{"compound": "GaB3N2P2", "space_group": "Imm2", "system": "-0.8% biaxial strain in the (010) plane", "method": "GFN1-xTB (tight binding)", "lowest optical phonon at the zone centre (negative if imaginary) [cm⁻¹]": -63.67}
{"compound": "zirconium molybdenum nitride ZrMoN₂", "space_group": "C2/m, #12", "system": "+0.8% equibiaxial strain in (001)", "method": "PBEsol", "longest distance from Mo to its first shell of neighbours [Å]": 2.347, "strain normal to the (001) plane [%]": -0.551}
{"compound": "TiAsCl", "space_group": "P3m1, #156", "method": "LDA", "volume [Å³ per atom]": 19.5}
{"compound": "zirconium nickel silicide Zr₇NiSi₈", "space_group": "Pm, #6", "system": "lattice fixed to that of Ti₇NiSi₈", "method": "rSCAN", "density of states within about 0.4 eV of the Fermi level [states/eV per atom]": 0.422}
{"compound": "yttrium indium aluminum nitride Y₂In₃Al₂N₇", "space_group": "R3m, #160", "method": "PET-OMAD-S+D3(BJ) (machine-learned potential)", "remark": "without LO-TO splitting", "highest zone-center phonon frequency [cm⁻¹]": 652}
{"compound": "titanium molybdenum sulfide TiMoS₅", "space_group": "Pm, #6", "method": "PBE", "mean distance from the Ti site to its 6 nearest neighbours [Å]": 2.417}
{"compound": "barium strontium chromium oxide Ba₂SrCr₆O₁₅", "space_group": "C2, #5", "method": "PBE+U", "net magnetic moment [μB per atom]": 0.50}
{"compound": "GaGe₂SbTe₅", "space_group": "P3m1, #156", "method": "rev-vdW-DF2", "formation energy [eV per atom]": -0.12}
{"compound": "ordered GeS₀.₂₅Se₁.₇₅", "space_group": "C2, #5", "system": "+0.5% equibiaxial strain in (010)", "method": "PET-OMat-S+D3(BJ) (machine-learned potential)", "remark": "doubtful: it relaxed to a cell whose proportions differ from the given one's by over 8%", "energy relative to the unstrained cell [meV/atom]": 0.230, "mean in-plane stress, positive in tension [GPa]": 0.276}
{"compound": "LiNi₃Cu₃Sn intermetallic", "space_group": "Amm2, #38", "system": "-2.4% equibiaxial strain in (100)", "method": "r2SCAN", "volume [Å³ per atom]": 11.9}
{"compound": "sodium yttrium fluoride NaYF₄", "space_group": "R3̄m, #166", "system": "ε_[0001] = +1.5%, uniaxial", "method": "PBE", "remark": "without LO-TO splitting", "highest zone-center phonon frequency [cm⁻¹]": 431}
{"compound": "Cr3Te4", "space_group": "C2/m", "system": "no spin", "method": "PBEsol", "lattice constant a [Å]": 13.51, "lattice constant b [Å]": 3.397, "lattice constant c [Å]": 6.462, "density [g/cm³]": 8.242, "mean distance to the nearest neighbour [Å]": 2.569, "measured": "Cr3Te4 (monoclinic, C2/m): a = 14.02, b = 3.94, c = 6.87 Å (powder XRD, on the paper's own axes)"}
{"compound": "barium hafnium lead oxide Ba₂HfPbO₆", "space_group": "P4/mmm, #123", "system": "ε_[001] = +2.4%, uniaxial", "method": "PBE", "energy relative to the unstrained cell [meV/atom]": 5.375, "uniaxial stress, positive in tension [GPa]": 4.292}
{"compound": "HgZn4Te5", "space_group": "I-4", "method": "HSE06@PBE", "computed band gap [eV]": 1.58}
{"compound": "Al₈P₇N", "space_group": "R3m, #160", "method": "LDA", "hole mass (harmonic mean over directions) [m_e]": 0.410}
{"compound": "strontium hafnium ruthenium oxide Sr₂HfRuO₆", "space_group": "I4/m, #87", "system": "+3.38% [110]/[001] shear strain", "method": "PBE", "computed band gap [eV]": 0.00}
{"compound": "CoNi3GeSi3", "space_group": "Pm", "method": "PET-OMat-S (machine-learned potential)", "lowest optical phonon at the zone centre (negative if imaginary) [cm⁻¹]": 137.7}
{"compound": "Au₃In₂ intermetallic", "space_group": "P3̄m1, #164", "system": "ε_[112̄0] = +0.5%, uniaxial", "method": "PET-OMat-S (machine-learned potential)", "volume [Å³ per atom]": 22.0}
{"compound": "lead sulfide PbS", "space_group": "P6₃/mmc, #194", "method": "PBE", "volume [Å³ per atom]": 32.9, "measured": "PbS (Fm-3m): volume 26.15 Å³/atom (diffraction)"}
{"compound": "hcp Zn", "method": "WC+SOC", "remark": "doubtful", "density of states within about 0.2 eV of the Fermi level [states/eV per atom]": 0.178}
{"compound": "Ga6Al2TeSe7", "space_group": "P3m1", "system": "+1% biaxial strain in the (10-10) plane", "method": "PBE+D3(BJ)", "hole mass (harmonic mean over directions) [m_e]": 0.272, "energy relative to the unstrained cell [meV/atom]": 0.844, "mean in-plane stress, positive in tension [GPa]": 0.641}
{"compound": "Cu₅Sn₃ intermetallic", "space_group": "P6̄m2, #187", "method": "PW91", "remark": "doubtful: it includes the strain energy of another functional's geometry", "formation energy [eV per atom]": 0.13}
{"compound": "SmMnP", "space_group": "Cmcm", "method": "PBE", "volume [Å³ per atom]": 19.2}
{"compound": "In₂AlAs₂Sb", "space_group": "Imm2, #44", "method": "PBE", "volume [Å³ per atom]": 29.5}